Measurements on NiS (P63/mmc) find a volume of 13.60 Å³/atom (diffraction). α-NiS in P63/mmc was studied in RPBE, where its volume equals 13.8 Å³ per atom.

MgZn3O4 in P-43m was studied in PBE+D3(BJ), where its volume equals 12.0 Å³ per atom.

Mg7Zn intermetallic in P-6m2, #187 was studied in GGA-PBEsol, where its volume equals 21.1 Å³ per atom.

Within MACE-MPA-0 (machine-learned potential), CuAu-ordered InGaP2 in P-4m2 (+2% biaxial strain in the (001) plane) is found to have a volume of 24.2 Å³ per atom.

rock-salt SrTe in Fm-3m was studied in GGA-PBEsol, where its volume equals 36.2 Å³ per atom.

Within GGA-PBE, Sn3WO8 in Immm is found to have a volume of 12.8 Å³ per atom.

B32 lithium aluminide (external pressure of 15 GPa) was studied in PET-MAD-S 1.6 (machine-learned potential), where its volume equals 12.7 Å³ per atom.

In the lab, unstrained Sn (Fd-3m) shows a volume of 34.19 Å³/atom (diffraction). diamond cubic tin (under biaxial strain of +1.5% in the (001) plane) was studied in PET-OMAD-S (machine-learned potential), where its volume equals 35.2 Å³ per atom.